Calculated properties

| crystal | symmetry | case | functional | remark | result | experiment |
|---|---|---|---|---|---|---|
| MgB2GeO6 | R-3 | +4.5% biaxial strain parallel to (11-20) | HSE06 | - | calculated direct band gap 6.010 eV | - |
| Ga2Al2As3P | Fmm2 | - | r2SCAN | - | calculated direct band gap 1.740 eV | - |
| Al4PAs2Sb | P-4m2 | - | r2SCAN0 | - | calculated direct band gap 2.478 eV | - |
| SnCu4SiS6 | Cm | -1.2% biaxial strain parallel to (001) | DD-PBE0 | - | calculated direct band gap 1.232 eV | unstrained Cu2Sn0.5Si0.5S3 (alloy, Cc): band gap = 1.4 eV |
| CdS | P3221 | - | rev-vdW-DF2 | - | calculated direct band gap 1.043 eV | CdS (P63mc): band gap = 2.4 eV (295 K) |
| lithium hydride | R3m | - | HSE06 | - | calculated direct band gap 4.321 eV | - |
| AgCuBaGeS3Se | P1 | - | DD-r2SCANH | - | calculated direct band gap 1.974 eV | - |
| AlGa2NP2 | I-4m2 | -3% axial strain in the [001] direction | LDA | - | calculated direct band gap 0.862 eV | - |
| SnCoTa | F-43m | lattice parameters set to VCoSn values | DD-RSH-CAM | - | calculated direct band gap 1.453 eV; highest spin magnetic moment among all atomic sites 0.000 μB | - |
| Hg2GeO4 | Fddd | - | WC | - | calculated direct band gap 1.106 eV | - |
| TiIn2F6 | C2/m | applied [001]–[010] shear of +3% | LDA | doubtful: the cells may differ in a second way, such as a distortion that only some of them made, so their differences needn't come from the stated change | calculated direct band gap 1.438 eV | - |
| GaNaP2Se3S3 | P1 | - | HSE06+D3 | - | calculated direct band gap 2.600 eV | - |
| OsTeSe | Pmn21 | - | HSE06 | - | calculated direct band gap 1.697 eV | - |
| GaLaOTe2 | Pca21 | lattice parameters set to LaGaOSe2 values | HSE06 | - | calculated direct band gap 0.586 eV | - |
| sodium nitrite | C2 | - | DD-r2SCANH | - | calculated direct band gap 7.400 eV | NaNO2 (Imm2): optical gap = 3.22 eV (77 K, optical absorption onset) |
| PtSrH2 | R-3m | lattice parameters set to BaPtH2 values | AM05 | - | calculated direct band gap 1.523 eV | - |
| Al2GaN3 | Immm | at 2 GPa | HSE06 | - | calculated direct band gap 4.344 eV | Al2GaN3 (alloy, P63mc): band gap = 4.87 eV (film, optical transmittance and reflectance) |
| Zn3CaSeTe3 | R3m | -1.6% biaxial strain parallel to (0001) | r2SCAN | - | calculated direct band gap 1.853 eV | - |
| CdCuAgSiSe4 | I-4 | - | r2SCAN+D3(BJ)-ATM | - | calculated direct band gap 0.705 eV | - |
| PdTiGe | F-43m | - | rSCAN | - | calculated direct band gap 1.589 eV | - |
| In3Ru | P42/mnm | +2.4% biaxial strain parallel to (110) | rMS-RPBEl | - | calculated direct band gap 0.475 eV | - |
| PtHf3S3Se5 | P3m1 | - | vdW-DF2 | - | calculated direct band gap 0.942 eV | - |
| ScMgNO | P4/mmm | +2.4% [001] uniaxial strain, lateral dimensions fixed | TASK | - | calculated direct band gap 1.705 eV | - |
| CdIn4As4Se | R3m | - | HSE06 | - | calculated direct band gap 0.397 eV | - |